Calculated properties

DFT (r2SCAN) run on β-Ti₃Au in Pm3̄n finished: lattice parameter a = 5.090 angstrom, ρ = 8.579 g/cm³, mean NN distance = 2.620 angstrom; vs experiment: a = 5.1 Å (cP8)
PBE+U run on K2LaV2O7 in P21/m finished: lattice parameter a = 5.523 angstrom, unit-cell edge length b = 5.515 angstrom, unit-cell edge length c = 11.01 angstrom, conventional unit cell angle β = 104.5 degrees
PBE+U run on sodium copper vanadium oxide NaCuV₂O₆ in C2/c finished: lattice parameter a = 10.46 angstrom, unit-cell edge length b = 10.34 angstrom, unit-cell edge length c = 5.844 angstrom, conventional unit cell angle β = 112.8 degrees
DFT-PBE run on Ge₂STe in Pm, biaxial ε∥ = -0.8%, (001) plane finished: lattice parameter a = 4.315 angstrom, unit-cell edge length b = 3.974 angstrom, unit-cell edge length c = 5.987 angstrom, ρ = 4.953 g/cm³, mean NN distance = 2.564 angstrom, shortest Ge–X distance (X in the first shell) = 2.441 angstrom
PBE+D3(BJ) run on Nb₂Mo₂Se₅Te₃ in Pm, ε_[001] = -1.6%, uniaxial finished: lattice parameter a = 5.954 angstrom, unit-cell edge length b = 3.433 angstrom, unit-cell edge length c = 12.82 angstrom, ρ = 7.321 g/cm³, mean NN distance = 2.605 angstrom, shortest Mo–X distance (X in the first shell) = 2.541 angstrom
DFT-PBEsol run on yttrium aluminum selenide YAlSe₃ in R32 finished: lattice parameter a = 6.792 angstrom, unit-cell edge length c = 18.16 angstrom, ρ = 4.846 g/cm³, mean NN distance = 2.625 angstrom, shortest Al–X distance (X in the first shell) = 2.587 angstrom, longest Al–X distance (X = first-shell neighbor) = 2.605 angstrom
DFT-PBE run on calcium chromium oxide Ca₂CrO₄ in I4/mmm, biaxial ε∥ = +1.5%, (001) plane finished: lattice parameter a = 3.771 angstrom, unit-cell edge length c = 11.95 angstrom, ρ = 3.834 g/cm³, mean NN distance = 2.015 angstrom, shortest Ca–X distance (X in the first shell) = 2.262 angstrom, longest Ca–X distance (X = first-shell neighbor) = 2.262 angstrom
DFT (r2SCAN) run on CoPdSbAs in Pmm2, biaxial ε∥ = -2.4%, (001) plane finished: lattice parameter a = 3.681 angstrom, unit-cell edge length b = 5.237 angstrom, unit-cell edge length c = 6.916 angstrom, ρ = 9.020 g/cm³, mean NN distance = 2.471 angstrom, shortest Pd–X distance (X in the first shell) = 2.571 angstrom
PBE+D3(BJ) run on In₄Te₂SeS in P3m1, biaxial ε∥ = -2%, (0001) plane finished: lattice parameter a = 4.066 angstrom, unit-cell edge length c = 17.19 angstrom, ρ = 5.571 g/cm³, mean NN distance = 2.707 angstrom, shortest Se–X distance (X in the first shell) = 2.669 angstrom, longest Se–X distance (X = first-shell neighbor) = 2.669 angstrom
DFT-PBEsol run on Ag-Cu-Sn compound AgCu₂Sn in Pmmn finished: lattice parameter a = 4.417 angstrom, unit-cell edge length b = 5.802 angstrom, unit-cell edge length c = 4.780 angstrom, ρ = 9.587 g/cm³, mean NN distance = 2.699 angstrom
DFT-PBEsol run on cobalt nickel silicide CoNi₂Si₆ in Immm, biaxial ε∥ = -1.5%, (001) plane finished: lattice parameter a = 3.723 angstrom, unit-cell edge length b = 5.270 angstrom, unit-cell edge length c = 11.45 angstrom, ρ = 5.099 g/cm³, mean NN distance = 2.288 angstrom, shortest Si–X distance (X in the first shell) = 2.281 angstrom
DFT-PBEsol run on niobium zinc aluminum silicide Nb₄Zn₃Al₆Si₃ in Pmm2, biaxial ε∥ = -1%, (010) plane finished: lattice parameter a = 3.666 angstrom, unit-cell edge length b = 7.514 angstrom, unit-cell edge length c = 8.599 angstrom, ρ = 5.705 g/cm³, mean NN distance = 2.618 angstrom, shortest Zn–X distance (X in the first shell) = 2.624 angstrom
PBE+D3(BJ) run on niobium molybdenum rhenium sulfide Nb₂MoReS₈ in Pmm2, ε_[100] = +1.6%, uniaxial finished: lattice parameter a = 3.255 angstrom, unit-cell edge length b = 11.91 angstrom, unit-cell edge length c = 5.533 angstrom, ρ = 5.608 g/cm³, mean NN distance = 2.408 angstrom, shortest Nb–X distance (X in the first shell) = 2.441 angstrom
DFT-PBE run on thortveitite-type In2Ge2O7 in C2/m finished: lattice parameter a = 6.764 angstrom, unit-cell edge length b = 8.972 angstrom, unit-cell edge length c = 5.009 angstrom, ρ = 5.448 g/cm³, mean NN distance = 1.838 angstrom, conventional unit cell angle β = 102.5 degrees; vs experiment: a = 6.647, b = 8.773, c = 4.918 Å (300 K, X-ray diffraction, on the paper's own axes)
DFT-PBE run on Ba2GaTaO6 in P4/mmm finished: lattice parameter a = 4.054 angstrom, unit-cell edge length c = 8.310 angstrom, ρ = 7.554 g/cm³, mean NN distance = 2.159 angstrom
DFT-PBE run on Co3Ni2Si10 in I4/mmm, -0.8% biaxial strain in the (110) plane finished: lattice parameter a = 3.803 angstrom, unit-cell edge length c = 26.69 angstrom, ρ = 4.947 g/cm³, mean NN distance = 2.311 angstrom, shortest Co–X distance (X in the first shell) = 2.296 angstrom, longest Co–X distance (X = first-shell neighbor) = 2.332 angstrom
PBE+U run on barium nickel ruthenium oxide Ba₃NiRuO₆ in C2/c finished: lattice parameter a = 9.394 angstrom, unit-cell edge length b = 10.16 angstrom, unit-cell edge length c = 7.238 angstrom, conventional unit cell angle β = 93.30 degrees
DFT-PBE run on TbNiAl4 in Cmcm finished: lattice parameter a = 4.069 angstrom, unit-cell edge length b = 15.43 angstrom, unit-cell edge length c = 6.626 angstrom
DFT-PBEsol run on GeSi₃O₈ in P3, ε_[0001] = -0.8%, uniaxial finished: lattice parameter a = 5.083 angstrom, unit-cell edge length c = 8.685 angstrom, ρ = 2.434 g/cm³, mean NN distance = 1.623 angstrom, shortest O–X distance (X in the first shell) = 1.603 angstrom, longest O–X distance (X = first-shell neighbor) = 1.739 angstrom
DFT (r2SCAN) run on B20 RuGe in P2₁3, under 2 GPa finished: lattice parameter a = 4.840 angstrom, ρ = 10.18 g/cm³, mean NN distance = 2.447 angstrom, shortest Ru–X distance (X in the first shell) = 2.447 angstrom, longest Ru–X distance (X = first-shell neighbor) = 2.471 angstrom, change in cell volume = -1.037 %; vs experiment: RuGe (cubic, P213) at ambient pressure: a = 4.85 Å
DFT-PBEsol run on hafnium tin sulfide HfSnS₄, nanosheet finished: lattice parameter a = 3.612 angstrom, unit-cell edge length b = 6.342 angstrom, mean NN distance = 2.540 angstrom, thickness between the outermost atoms = 2.925 angstrom, shortest S–X distance (X in the first shell) = 2.533 angstrom, longest S–X distance (X = first-shell neighbor) = 2.612 angstrom
DFT (r2SCAN) run on Ta₂W₃CN₄ in P6̄m2, biaxial ε∥ = +1%, (112̄0) plane finished: lattice parameter a = 2.937 angstrom, unit-cell edge length c = 14.53 angstrom, ρ = 15.14 g/cm³, mean NN distance = 2.192 angstrom, shortest Ta–X distance (X in the first shell) = 2.219 angstrom, longest Ta–X distance (X = first-shell neighbor) = 2.335 angstrom
DFT-PBEsol run on WC-type molybdenum monophosphide, biaxial ε∥ = +2.4%, (0001) plane finished: lattice parameter a = 3.286 angstrom, unit-cell edge length c = 3.126 angstrom, ρ = 7.209 g/cm³, mean NN distance = 2.458 angstrom, shortest P–X distance (X in the first shell) = 2.458 angstrom, longest P–X distance (X = first-shell neighbor) = 2.458 angstrom; vs experiment: unstrained MoP (P-6m2): density 7.34 g/cm³; unstrained MoP (WC type, hexagonal, P-6m2): a = 3.23, c = 3.207 Å
DFT (r2SCAN) run on rock-salt silver monobromide in Fm3̄m finished: lattice parameter a = 5.785 angstrom, ρ = 6.443 g/cm³, mean NN distance = 2.892 angstrom; vs experiment: a = 5.77 Å (sodium chloride structure, 298 K), density 6.47 g/cm³ (single crystal, 293 K)
DFT-PBEsol run on Ru-Fe compound RuFe₆ in C2/m, ε_[010] = +3%, uniaxial finished: lattice parameter a = 16.09 angstrom, unit-cell edge length b = 4.116 angstrom, unit-cell edge length c = 2.461 angstrom, ρ = 8.926 g/cm³, mean NN distance = 2.411 angstrom, shortest Ru–X distance (X in the first shell) = 2.461 angstrom
DFT (LDA) run on cadmium mercury fluoride Cd₂HgF₆ in Immm, biaxial ε∥ = +1%, (100) plane finished: lattice parameter a = 3.741 angstrom, unit-cell edge length b = 5.421 angstrom, unit-cell edge length c = 11.47 angstrom, ρ = 7.698 g/cm³, mean NN distance = 2.309 angstrom, shortest Cd–X distance (X in the first shell) = 2.300 angstrom
DFT-PBE run on cesium potassium chloride CsK₃Cl₄ in Pm3̄m finished: lattice parameter a = 6.615 angstrom, ρ = 2.249 g/cm³, mean NN distance = 3.308 angstrom, shortest Cl–X distance (X in the first shell) = 3.308 angstrom, longest Cl–X distance (X = first-shell neighbor) = 3.308 angstrom
DFT (r2SCAN) run on magnesium zinc oxide MgZnO₂ in Pmmn, ε_[001] = +1.2%, uniaxial finished: lattice parameter a = 2.996 angstrom, unit-cell edge length b = 4.213 angstrom, unit-cell edge length c = 12.13 angstrom, ρ = 5.277 g/cm³, mean NN distance = 2.105 angstrom, shortest O–X distance (X in the first shell) = 2.101 angstrom
PBE+D3(BJ) run on zirconium titanium selenide ZrTiSe₄ in P2/m, biaxial ε∥ = +0.5%, (100) plane finished: lattice parameter a = 5.909 angstrom, unit-cell edge length b = 3.631 angstrom, unit-cell edge length c = 6.296 angstrom, ρ = 5.593 g/cm³, mean NN distance = 2.589 angstrom, shortest Se–X distance (X in the first shell) = 2.573 angstrom
DFT (r2SCAN) run on hafnium tantalum molybdenum carbide HfTa₂MoC₄ in R3m, ε_[11̄00] = +3%, uniaxial finished: lattice parameter a = 3.234 angstrom, unit-cell edge length c = 30.77 angstrom, ρ = 12.46 g/cm³, mean NN distance = 2.229 angstrom, shortest Hf–X distance (X in the first shell) = 2.270 angstrom, longest Hf–X distance (X = first-shell neighbor) = 2.322 angstrom
DFT-PBEsol run on barium calcium niobium oxide BaCaNb₂O₆ in P4/mmm, biaxial ε∥ = -2%, (001) plane finished: lattice parameter a = 3.952 angstrom, unit-cell edge length c = 8.158 angstrom, ρ = 5.986 g/cm³, mean NN distance = 2.151 angstrom, shortest Nb–X distance (X in the first shell) = 1.976 angstrom, longest Nb–X distance (X = first-shell neighbor) = 2.091 angstrom
DFT-PBE run on indium gallium antimonide In₃GaSb₄ in R3m, ε_[0001] = +1.5%, uniaxial finished: lattice parameter a = 4.612 angstrom, unit-cell edge length c = 91.74 angstrom, ρ = 5.313 g/cm³, mean NN distance = 2.818 angstrom, shortest In–X distance (X in the first shell) = 2.852 angstrom, longest In–X distance (X = first-shell neighbor) = 2.893 angstrom